Simulation summary

optPBE-vdW gives GaNbO4 in P2/c a cell volume per atom of 11 A^3/atom. In experiments on GaNbO4 (C2), the volume is 12.59 Å³/atom (diffraction).
HISS gives AuIrO$_2$ in #194 a cell volume per atom of 13 A^3/atom.